Relaxed structures from a DFT study of Sr on Si's site in GeSi (F-43m); ordered model, neutral, Sr relaxed off the site, like an interstitial beside a vacancy

They can include metastable forms, forms that only their symmetry keeps from distorting, and reference structures, such as a clean host or a free molecule. Many lattices were held, and may come from another functional.

A supercell with the defect (32 Ge, 31 Si and 1 Sr atoms), relaxed in r2SCAN:
64
Lattice="0 11.1066 0 -11.1066 0 0 0 0 11.1066" pbc="T T T"
Ge -11.089 5.542 0.016
Ge -2.742 8.336 0
Ge -8.33 8.352 0.001
Ge -5.535 11.045 0.032
Ge -11.016 0.085 0.088
Si -1.339 9.739 1.334
Si -4.164 1.369 1.388
Sr -9.716 2.431 1.387
Si -6.849 4.205 1.389
Si -1.478 4.204 1.386
Si -9.717 6.959 1.388
Si -4.163 7.016 1.388
Si -6.988 9.739 1.442
Ge -8.417 0.085 2.687
Ge -2.792 11.045 2.744
Ge -5.556 2.728 2.795
Ge -8.345 5.542 2.759
Ge -2.829 5.613 2.784
Ge -5.585 8.336 2.776
Ge -11.104 8.352 2.774
Ge -0.568 3.215 3.345
Si -6.959 1.301 4.146
Si -9.663 9.739 4.116
Si -1.455 1.257 4.232
Si -4.165 4.146 4.156
Si -6.939 6.914 4.166
Si -1.381 6.953 4.158
Si -4.181 9.696 4.171
Si -9.715 4.204 4.256
Ge -8.309 2.728 5.548
Ge -8.329 8.336 5.52
Ge -2.796 2.754 5.573
Ge -5.552 5.525 5.553
Ge -0.007 5.613 5.606
Ge -2.778 8.319 5.556
Ge -11.073 11.045 5.569
Ge -5.544 11.104 5.561
Si -9.717 1.369 6.941
Si -4.163 1.358 6.941
Si -6.949 4.146 6.939
Si -1.378 4.146 6.943
Si -4.164 6.92 6.941
Si -9.717 7.016 6.941
Si -6.933 9.696 6.924
Si -1.394 9.696 6.958
Ge -0.018 2.728 8.334
Ge -5.531 2.754 8.309
Ge -2.775 5.525 8.329
Ge -8.32 5.614 8.276
Ge -5.549 8.319 8.326
Ge -8.361 11.044 8.313
Ge -2.783 11.104 8.322
Ge -11.105 8.336 8.362
Si -6.872 1.257 9.65
Si -9.718 4.204 9.626
Si -1.368 1.301 9.736
Si -4.162 4.146 9.726
Si -1.388 6.914 9.716
Si -6.946 6.953 9.724
Si -4.146 9.696 9.711
Si -9.771 9.739 9.765
Ge -7.758 3.216 10.535
Ge -2.771 2.728 11.087
Ge -5.498 5.614 11.098

A supercell with the defect (108 Ge, 107 Si and 1 Sr atoms), relaxed in r2SCAN:
216
Lattice="0 16.6599 0 -16.6599 0 0 0 0 16.6599" pbc="T T T"
Ge -8.325 2.773 -0.001
Ge -16.644 5.548 0.012
Ge -2.77 8.329 0
Ge -16.657 11.117 0.001
Ge -11.108 11.115 -0.001
Ge -5.542 11.106 -0.001
Ge -13.888 13.909 0.005
Ge -8.322 13.871 -0.002
Ge -2.775 13.884 0.01
Ge -11.097 16.618 0.03
Ge -16.589 0.071 0.072
Si -1.356 15.287 1.338
Si -9.713 1.381 1.384
Si -4.175 1.382 1.394
Sr -15.27 2.404 1.388
Si -12.397 4.214 1.381
Si -6.943 4.165 1.389
Si -1.481 4.213 1.387
Si -15.271 6.959 1.388
Si -9.674 6.983 1.396
Si -4.206 6.979 1.378
Si -12.494 9.726 1.392
Si -6.94 9.74 1.387
Si -1.388 9.725 1.385
Si -15.272 12.509 1.389
Si -9.72 12.495 1.393
Si -4.163 12.494 1.384
Si -12.529 15.286 1.44
Si -6.942 15.265 1.389
Ge -13.954 0.07 2.706
Ge -2.788 16.62 2.744
Ge -11.109 2.737 2.795
Ge -5.562 2.772 2.778
Ge -13.894 5.548 2.761
Ge -8.327 5.554 2.779
Ge -2.84 5.613 2.796
Ge -11.108 8.331 2.774
Ge -0.002 8.342 2.779
Ge -5.572 8.353 2.784
Ge -13.884 11.117 2.775
Ge -8.336 11.107 2.776
Ge -2.774 11.113 2.776
Ge -16.654 13.909 2.772
Ge -11.11 13.885 2.769
Ge -5.558 13.872 2.775
Ge -8.332 16.651 2.778
Ge -0.541 3.195 3.318
Si -15.221 15.287 4.133
Si -12.506 1.308 4.157
Si -6.947 1.381 4.168
Si -9.721 4.156 4.159
Si -4.18 4.155 4.177
Si -12.491 6.929 4.167
Si -6.944 6.942 4.169
Si -1.393 6.958 4.17
Si -15.268 9.725 4.165
Si -9.722 9.717 4.169
Si -4.166 9.727 4.165
Si -12.494 12.5 4.168
Si -6.948 12.49 4.167
Si -1.377 12.506 4.154
Si -9.724 15.266 4.169
Si -4.172 15.259 4.165
Si -1.49 1.286 4.267
Si -15.27 4.213 4.258
Ge -13.883 8.329 5.547
Ge -11.087 0.005 5.573
Ge -13.863 2.735 5.556
Ge -8.331 2.773 5.554
Ge -2.841 2.757 5.618
Ge -11.105 5.541 5.554
Ge -5.559 5.555 5.56
Ge -0.019 5.613 5.617
Ge -8.332 8.329 5.554
Ge -2.782 8.342 5.559
Ge -11.108 11.108 5.552
Ge -5.555 11.108 5.555
Ge 0 11.113 5.551
Ge -13.893 13.884 5.552
Ge -8.333 13.879 5.552
Ge -2.774 13.878 5.551
Ge -16.627 16.62 5.565
Ge -5.562 16.649 5.555
Si -12.5 4.157 6.941
Si -6.947 4.163 6.944
Si -9.72 6.939 6.939
Si -4.166 6.941 6.943
Si -12.491 9.714 6.937
Si -6.942 9.716 6.942
Si -1.388 9.727 6.942
Si -15.267 12.494 6.94
Si -9.72 12.491 6.942
Si -4.166 12.494 6.942
Si -12.493 15.266 6.936
Si -6.947 15.262 6.944
Si -1.388 15.259 6.949
Si -15.277 1.382 6.952
Si -9.707 1.384 6.955
Si -4.213 1.364 6.989
Si -1.4 4.155 6.957
Si -15.261 6.979 6.983
Ge -11.105 2.773 8.331
Ge -5.571 2.78 8.348
Ge -0.001 2.772 8.339
Ge -13.88 5.553 8.335
Ge -8.331 5.554 8.329
Ge -2.783 5.555 8.336
Ge -11.105 8.329 8.327
Ge -5.554 8.329 8.331
Ge -0.007 8.353 8.349
Ge -13.882 11.106 8.319
Ge -8.33 11.105 8.329
Ge -2.778 11.108 8.332
Ge -11.107 13.88 8.326
Ge -5.553 13.88 8.33
Ge 0.002 13.872 8.335
Ge -2.778 16.649 8.338
Ge -13.88 16.651 8.33
Ge -8.324 16.656 8.335
Si -12.494 1.382 9.717
Si -6.941 1.381 9.718
Si -1.391 1.381 9.724
Si -15.271 4.165 9.72
Si -9.717 4.163 9.715
Si -4.167 4.163 9.724
Si -12.491 6.943 9.718
Si -6.941 6.939 9.718
Si -1.392 6.942 9.721
Si -15.27 9.74 9.717
Si -9.717 9.716 9.718
Si -4.165 9.716 9.719
Si -12.493 12.487 9.71
Si -6.942 12.491 9.719
Si -1.391 12.489 9.725
Si -15.272 15.265 9.719
Si -9.718 15.263 9.715
Si -4.167 15.262 9.724
Ge -13.882 2.773 11.102
Ge -8.309 2.779 11.086
Ge -2.777 2.773 11.108
Ge -11.101 5.553 11.103
Ge -5.552 5.554 11.108
Ge -0.002 5.554 11.104
Ge -8.329 8.329 11.105
Ge -2.777 8.329 11.109
Ge -13.876 8.356 11.084
Ge -11.103 11.108 11.103
Ge -5.553 11.105 11.107
Ge 0.001 11.107 11.114
Ge -13.881 13.871 11.099
Ge -8.329 13.881 11.106
Ge -2.775 13.88 11.11
Ge -11.104 16.65 11.1
Ge -5.558 16.657 11.101
Ge -0.001 16.651 11.109
Si -9.671 1.368 12.448
Si -15.267 1.381 12.49
Si -4.178 1.384 12.484
Si -12.485 4.155 12.486
Si -6.938 4.163 12.494
Si -1.382 4.157 12.498
Si -9.718 6.941 12.495
Si -4.163 6.939 12.497
Si -15.279 6.983 12.451
Si -12.495 9.728 12.494
Si -6.941 9.716 12.494
Si -1.392 9.717 12.499
Si -15.276 12.496 12.497
Si -9.718 12.495 12.495
Si -4.165 12.491 12.497
Si -12.497 15.258 12.487
Si -6.938 15.264 12.495
Si -1.392 15.266 12.502
Ge -11.047 2.75 13.824
Ge -13.866 5.616 13.819
Ge -2.796 0.005 13.864
Ge -0.018 2.737 13.886
Ge -5.554 2.773 13.882
Ge -2.777 5.541 13.882
Ge -8.327 5.553 13.878
Ge -16.657 8.331 13.884
Ge -11.1 8.342 13.877
Ge -5.55 8.329 13.881
Ge -13.882 11.115 13.885
Ge -8.326 11.108 13.88
Ge -2.775 11.108 13.885
Ge -16.652 13.885 13.887
Ge -11.107 13.879 13.884
Ge -5.549 13.88 13.884
Ge -13.913 16.618 13.873
Ge -8.323 16.65 13.881
Si -12.397 1.285 15.174
Si -15.264 4.214 15.174
Si -1.38 1.308 15.283
Si -6.94 1.382 15.271
Si -9.709 4.155 15.262
Si -4.164 4.157 15.277
Si -6.941 6.943 15.268
Si -1.39 6.929 15.268
Si -12.49 6.958 15.267
Si -15.275 9.726 15.271
Si -9.717 9.728 15.272
Si -4.16 9.714 15.268
Si -12.505 12.507 15.283
Si -6.933 12.487 15.27
Si -1.391 12.5 15.271
Si -15.323 15.286 15.306
Si -9.71 15.258 15.274
Si -4.159 15.266 15.27
Ge -13.334 3.204 16.112
Ge -2.779 2.735 16.64
Ge -11.042 5.616 16.643
Ge -5.558 5.553 16.657
Ge -13.878 8.343 16.655
Ge -8.307 8.356 16.652
Ge -5.553 16.651 16.656

A supercell with the defect (32 Ge, 31 Si and 1 Sr atoms), relaxed in HSE06 with r2SCAN's correction to the forces for the k-mesh:
64
Lattice="0 11.0927 0 -11.0927 0 0 0 0 11.0927" pbc="T T T"
Ge -11.087 5.549 0.017
Ge -5.478 5.622 0.014
Ge -8.322 8.341 0.003
Ge -2.737 8.355 0.001
Ge -5.545 11.035 0.04
Ge -11.007 0.092 0.088
Sr -9.538 2.434 1.218
Si -1.338 9.738 1.344
Si -4.173 1.37 1.396
Si -6.827 4.229 1.423
Si -1.469 4.175 1.382
Si -9.712 6.953 1.393
Si -4.134 7.019 1.392
Si -6.981 9.716 1.45
Ge -8.407 0.094 2.688
Ge -2.807 11.029 2.747
Ge -5.554 2.733 2.808
Ge -8.336 5.55 2.768
Ge -2.816 5.598 2.79
Ge -5.575 8.314 2.784
Ge -0.001 8.346 2.775
Ge -0.504 3.11 3.278
Si -9.662 9.738 4.112
Si -1.464 1.242 4.238
Si -6.949 1.297 4.153
Si -9.701 4.174 4.242
Si -4.17 4.151 4.156
Si -6.94 6.911 4.179
Si -1.382 6.943 4.156
Si -4.184 9.675 4.177
Ge -8.319 8.355 5.511
Ge -8.299 2.72 5.554
Ge -2.789 2.79 5.564
Ge -5.558 5.518 5.562
Ge -0.016 5.597 5.59
Ge -2.782 8.301 5.556
Ge -11.065 11.029 5.581
Ge -5.533 11.088 5.561
Si -9.714 1.37 6.948
Si -4.153 1.358 6.927
Si -1.382 4.151 6.945
Si -4.171 6.911 6.945
Si -9.711 7.019 6.908
Si -6.931 9.695 6.933
Si -6.953 4.137 6.952
Si -1.402 9.674 6.958
Ge -5.547 2.732 8.322
Ge -0.033 2.733 8.328
Ge -2.787 5.518 8.332
Ge -8.332 5.622 8.252
Ge -5.554 8.308 8.329
Ge -0.01 8.313 8.348
Ge -8.358 11.034 8.319
Ge -2.786 11.088 8.308
Si -9.741 4.229 9.601
Si -6.923 1.264 9.698
Si -1.379 1.297 9.723
Si -4.178 4.137 9.727
Si -6.947 6.93 9.722
Si -1.405 6.911 9.714
Si -4.159 9.695 9.705
Si -9.769 9.715 9.754
Ge -7.574 3.44 10.348
Ge -2.78 2.72 11.074

A supercell with the defect (32 Ge, 31 Si and 1 Sr atoms), relaxed in HSE06 with r2SCAN's correction to the forces for the k-mesh:
64
Lattice="0 11.0927 0 -11.0927 0 0 0 0 11.0927" pbc="T T T"
Ge -11.077 5.548 0.014
Ge -5.53 11.034 0.035
Ge -10.994 0.098 0.097
Si -1.337 9.73 1.332
Si -4.161 1.371 1.387
Sr -9.707 2.459 1.387
Si -6.84 4.204 1.399
Si -1.481 4.204 1.376
Si -9.707 6.958 1.387
Si -4.161 7.014 1.387
Si -6.984 9.73 1.443
Ge -8.417 0.098 2.674
Ge -2.788 11.034 2.737
Ge -5.551 2.724 2.796
Ge -8.334 5.548 2.757
Ge -2.827 5.608 2.778
Ge -5.579 8.333 2.774
Ge 0 8.346 2.773
Ge -0.59 3.246 3.363
Si -6.952 1.294 4.142
Si -9.651 9.73 4.11
Si -1.449 1.256 4.222
Si -4.161 4.141 4.15
Si -6.929 6.909 4.165
Si -1.38 6.94 4.153
Si -4.175 9.687 4.168
Si -9.696 4.204 4.254
Ge -8.295 2.724 5.541
Ge -5.544 5.519 5.547
Ge -8.317 8.333 5.512
Ge -2.774 8.308 5.547
Ge -5.535 0 5.556
Ge -2.787 2.754 5.561
Ge -0.005 5.608 5.6
Ge -11.056 11.034 5.562
Si -9.707 1.371 6.934
Si -4.161 1.363 6.934
Si -6.944 4.141 6.934
Si -1.377 4.141 6.934
Si -4.161 6.913 6.934
Si -9.707 7.014 6.934
Si -6.926 9.687 6.92
Si -1.395 9.687 6.948
Ge -2.783 0 8.309
Ge -0.023 2.724 8.324
Ge -5.531 2.754 8.304
Ge -2.774 5.519 8.318
Ge -8.313 5.608 8.264
Ge -5.544 8.308 8.318
Ge -8.354 11.034 8.303
Ge -0.001 8.333 8.352
Si -6.873 1.256 9.646
Si -9.718 4.204 9.613
Si -1.369 1.294 9.726
Si -4.16 4.141 9.717
Si -6.941 6.94 9.715
Si -1.392 6.909 9.702
Si -4.147 9.687 9.699
Si -9.763 9.73 9.757
Ge -7.728 3.246 10.502
Ge -2.767 2.724 11.068
Ge -5.491 5.608 11.086
Ge -8.318 8.346 11.091
Ge -2.739 8.333 11.09

A supercell with the defect (32 Ge, 31 Si and 1 Sr atoms), relaxed in PBEsol with r2SCAN's correction to the forces for the k-mesh:
64
Lattice="0 11.1205 0 -11.1205 0 0 0 0 11.1205" pbc="T T T"
Ge -11.116 5.551 0.019
Ge -5.475 5.658 0.018
Ge -8.344 8.358 0.005
Ge -5.559 11.048 0.048
Ge -10.988 0.129 0.126
Sr -9.536 2.525 1.192
Si -1.32 9.773 1.341
Si -4.182 1.368 1.4
Si -6.825 4.248 1.427
Si -1.467 4.169 1.395
Si -9.734 6.962 1.394
Si -4.135 7.059 1.404
Si -7.012 9.74 1.464
Ge -8.466 0.133 2.648
Ge -5.568 2.736 2.817
Ge -8.358 5.551 2.777
Ge -2.82 5.612 2.791
Ge -5.602 8.333 2.803
Ge -11.119 8.363 2.78
Ge -2.816 11.041 2.753
Ge -0.499 3.073 3.28
Si -9.679 9.774 4.1
Si -6.981 1.294 4.151
Si -9.733 4.168 4.248
Si -4.177 4.159 4.161
Si -6.962 6.915 4.194
Si -1.381 6.956 4.163
Si -4.199 9.694 4.192
Si -1.481 1.222 4.262
Ge -8.336 8.389 5.511
Ge -5.55 0 5.574
Ge -8.32 2.723 5.568
Ge -2.799 2.798 5.58
Ge -5.571 5.52 5.578
Ge -0.009 5.61 5.601
Ge -2.79 8.317 5.572
Ge -11.092 11.042 5.598
Si -9.743 7.059 6.914
Si -6.945 9.718 6.949
Si -9.739 1.368 6.964
Si -4.172 1.367 6.953
Si -6.977 4.145 6.975
Si -1.38 4.159 6.958
Si -4.18 6.921 6.961
Si -1.41 9.694 6.981
Ge -2.793 0 8.332
Ge -0.036 2.736 8.349
Ge -8.357 5.659 8.256
Ge -5.566 8.326 8.347
Ge -8.386 11.048 8.34
Ge -5.59 2.734 8.371
Ge -2.797 5.52 8.352
Ge -0.022 8.332 8.382
Si -9.767 4.249 9.605
Si -6.963 6.947 9.744
Si -1.413 6.915 9.743
Si -4.168 9.718 9.726
Si -6.977 1.244 9.759
Si -1.369 1.294 9.763
Si -4.193 4.145 9.758
Si -9.802 9.739 9.792
Ge -7.557 3.478 10.337
Ge -2.786 2.722 11.101
Ge -2.731 8.388 11.118

A supercell with the defect (32 Ge, 31 Si and 1 Sr atoms), relaxed in PBEsol with r2SCAN's correction to the forces for the k-mesh:
64
Lattice="0 11.1205 0 -11.1205 0 0 0 0 11.1205" pbc="T T T"
Ge -11.105 5.552 0.015
Ge -5.499 5.633 0.003
Ge -8.339 8.364 -0.001
Ge -5.54 11.042 0.044
Ge -10.98 0.138 0.139
Si -1.322 9.759 1.323
Si -4.171 1.37 1.391
Sr -9.731 2.554 1.391
Si -6.85 4.207 1.403
Si -1.492 4.207 1.378
Si -9.731 6.97 1.391
Si -4.171 7.058 1.391
Si -7.02 9.759 1.458
Ge -8.48 0.138 2.64
Ge -2.799 11.042 2.735
Ge -5.565 2.724 2.808
Ge -8.355 5.552 2.764
Ge -2.84 5.633 2.776
Ge -5.607 8.36 2.792
Ge 0 8.364 2.78
Ge -0.635 3.272 3.416
Si -6.982 1.287 4.139
Si -9.664 9.759 4.102
Si -1.434 1.222 4.214
Si -4.165 4.15 4.151
Si -6.944 6.911 4.178
Si -1.382 6.953 4.162
Si -4.188 9.709 4.185
Si -9.719 4.207 4.272
Ge -8.327 8.36 5.512
Ge -5.549 0.008 5.57
Ge -8.311 2.724 5.554
Ge -2.774 2.762 5.554
Ge -5.555 5.518 5.564
Ge -11.117 5.633 5.62
Ge -2.781 8.324 5.561
Ge -11.075 11.042 5.579
Si -1.371 4.15 6.945
Si -6.937 9.709 6.934
Si -9.731 1.37 6.951
Si -4.171 1.381 6.951
Si -6.97 4.15 6.957
Si -4.171 6.923 6.951
Si -9.731 7.058 6.951
Si -1.405 9.709 6.968
Ge -2.79 0.008 8.329
Ge -0.028 2.724 8.345
Ge -5.566 2.762 8.346
Ge -2.784 5.518 8.336
Ge -8.343 5.633 8.279
Ge -5.558 8.324 8.338
Ge -8.385 11.042 8.321
Ge -0.012 8.36 8.387
Si -9.744 4.207 9.63
Si -6.908 1.222 9.688
Si -1.398 6.911 9.724
Si -6.96 6.953 9.74
Si -4.154 9.709 9.717
Si -1.359 1.287 9.762
Si -4.177 4.15 9.75
Si -9.798 9.759 9.8
Ge -7.704 3.272 10.484
Ge -2.774 2.724 11.091
Ge -2.732 8.36 11.107
